DFT results

When tetragonal CaTiO3 (space group I4/mcm) (+2% biaxial strain in the (001) plane) is calculated with PET-MAD-S 1.6 (machine-learned potential), the cell volume per atom is 11.5 Å^3/atom. Measurements on unstrained CaTiO3 (I4/mcm) find a volume of 11.76 Å³/atom (298 K, diffraction).

When WO3 (space group P4/nmm) is calculated with r2SCAN meta-GGA, the cell volume per atom is 13.9 Å^3/atom. As measured, it has a volume of 13.83 Å³/atom (diffraction).

When HfTi₂MoSi₄ (space group Pmm2, no. 25) is calculated with r2SCAN meta-GGA, the cell volume per atom is 15.5 Å^3/atom.

When alpha-GeS ((100) in-plane biaxial strain of +3%) is calculated with rev-vdW-DF2, the cell volume per atom is 21.9 Å^3/atom. As measured, unstrained GeS (Pnma) has a volume of 20.48 Å³/atom (diffraction).